First-principles data

At the rev-vdW-DF2 level, hexagonal Mo$_3$NbS$_6$Se$_6$W$_2$ [P$\bar{6}$2m] (ε = +3% along [0001], all other strain components zero) shows an energy relative to the unstrained structure of 2.025 meV/atom and a uniaxial stress (+ tensile, − compressive) of 1.246 GPa.
According to GFN1-xTB (tight binding), cubic S$_3$W [Pm$\bar{3}$m] (at a pressure of 3 GPa) has a V/N of 24.8 Å^3/atom.
According to GFN1-xTB (tight binding), trigonal ordered Ge$_{0.625}$Si$_{0.375}$ [P3m1] (uniaxial strain ε = -1.2% along [0001]) has a lowest optical phonon frequency at Γ (imaginary shown as negative) of 43.68 cm⁻¹.
At the r²SCAN level, trigonal Bi$_2$O$_3$ [P$\bar{3}$m1] (at a pressure of 3 GPa) shows a V/N of 15.0 Å^3/atom. In experiments on Bi2O3 (P-421c) at ambient pressure, the volume is 16.88 Å³/atom (diffraction).
According to AM05, a freestanding sheet of ordered ReS1.5Se0.5 has a D(E) averaged from about 0.2 eV below to about 0.2 eV above E$_F$ of 0.255 states/eV per atom.
According to PBEsol, monoclinic ordered W$_{0.75}$Mo$_{0.25}$Si$_2$ [P2/m] (-1.2% isotropic strain within the (010) plane) has a cell parameter a of 4.462 Å, a b of 4.544 Å, a c-axis lattice parameter of 7.739 Å, a D$_{calc}$ of 9.230 g/cm^3, a mean nearest-neighbour distance of 2.563 Å and a min. W–1NN distance of 2.571 Å.
At the r²SCAN level, rhombohedral Lu$_4$O$_{12}$Ti$_3$ [R$\bar{3}$] (-2% isotropic strain within the (0001) plane) shows a cell parameter a of 5.273 Å, a c-axis lattice parameter of 25.93 Å, a D$_{calc}$ of 8.263 g/cm^3, a mean nearest-neighbour distance of 1.976 Å, a min. Ti–1NN distance of 1.910 Å and a d$_{max}$ from Ti to its first coordination shell of 1.993 Å.
At the rigid-ion Morse (force field) level, trigonal ordered Mg$_{0.5}$Zn$_{0.5}$O [P3m1] (+1.5% isotropic strain within the (0001) plane) shows a V/N of 11.9 Å^3/atom.
According to PBE+D3(BJ), hexagonal S$_2$Te$_2$WZr [P$\bar{6}$m2] has a B$_0$ of 48 GPa.
According to SCAN, hexagonal GeTa [P6$_3$/mmc] has a D(E) averaged from about 0.2 eV below to about 0.2 eV above E$_F$ of 0.782 states/eV per atom and an average v$_F$ of 4.202 10⁵ m/s.
At the MACE-MPA-0 (machine-learned potential) level, a two-dimensional (2D) nanosheet of FeS shows a lowest optical phonon frequency at Γ (imaginary shown as negative) of 212.2 cm⁻¹.
At the r2SCAN+rVV10 level, α2-GaTi$_3$ (uniaxial strain ε = +1.5% along [11$\bar{2}$0]) shows an energy relative to the unstrained structure of 1.380 meV/atom and a uniaxial stress (+ tensile, − compressive) of 1.946 GPa.
At the PBEsol level, monoclinic Ga$_3$InN$_6$Sc$_2$ [Pm] (+2% isotropic strain within the (001) plane) shows a cell parameter a of 5.472 Å, a b of 3.175 Å, a c-axis lattice parameter of 7.524 Å, a D$_{calc}$ of 6.325 g/cm^3, a mean nearest-neighbour distance of 2.145 Å and a min. Ga–1NN distance of 2.069 Å.
According to PBE, orthorhombic AsPSnZn [Pmm2] (uniaxial strain ε = -0.5% along [010]) has an energy relative to the unstrained structure of 0.196 meV/atom and a uniaxial stress (+ tensile, − compressive) of -0.476 GPa.
At the r²SCAN level, spinel Cr$_2$HgS$_4$ shows a magnetic moment of 0.86 Bohr magnetons per atom. Experiment gives it a saturation moment per atom of 0.764 μB (spinel).
According to r2SCAN+D3(BJ), monoclinic ordered In$_2$S$_{1.5}$Se$_{1.5}$ [P2/m] (remark: doubtful) has a directionally averaged hole effective mass (harmonic mean) of 0.747 m0.
At the PBE+D3(BJ) level, monoclinic S$_8$TaW$_3$ [Cm] (+1% isotropic strain within the (100) plane) shows a V/N of 17.8 Å^3/atom.
At the GFN1-xTB (tight binding) level, tetragonal AlAs$_6$Ga$_5$ [P$\bar{4}$m2] (at a pressure of 6 GPa) shows a V/N of 21.7 Å^3/atom.
At the r²SCAN level, SiC [P3m1] (at 2 GPa) shows a D(E) averaged from about 0.2 eV below to about 0.2 eV above E$_F$ of 0.168 states/eV per atom.
According to PBEsol, BN [F-43m] has a directionally averaged hole effective mass (harmonic mean) of 0.518 m0.
According to PW91, rhombohedral Ag$_4$AsF [R$\bar{3}$m] (at a pressure of 2.5 GPa) has a D(E) averaged from about 0.2 eV below to about 0.2 eV above E$_F$ of 0.177 states/eV per atom.
At the HSE06@PBE level, orthorhombic ordered Ga$_{1.5}$Al$_{0.5}$BN$_3$ [Amm2] (at a pressure of 1 GPa) shows a calculated E$_g$ of 3.35 eV.
According to LDA, GeSi2 [Imm2] (at 1 GPa) has a calculated E$_g$ of 0.46 eV.
According to PBE, orthorhombic ordered In$_{0.75}$Al$_{0.25}$P$_{0.25}$Sb$_{0.75}$ [Pmm2] has a V/N of 32.2 Å^3/atom.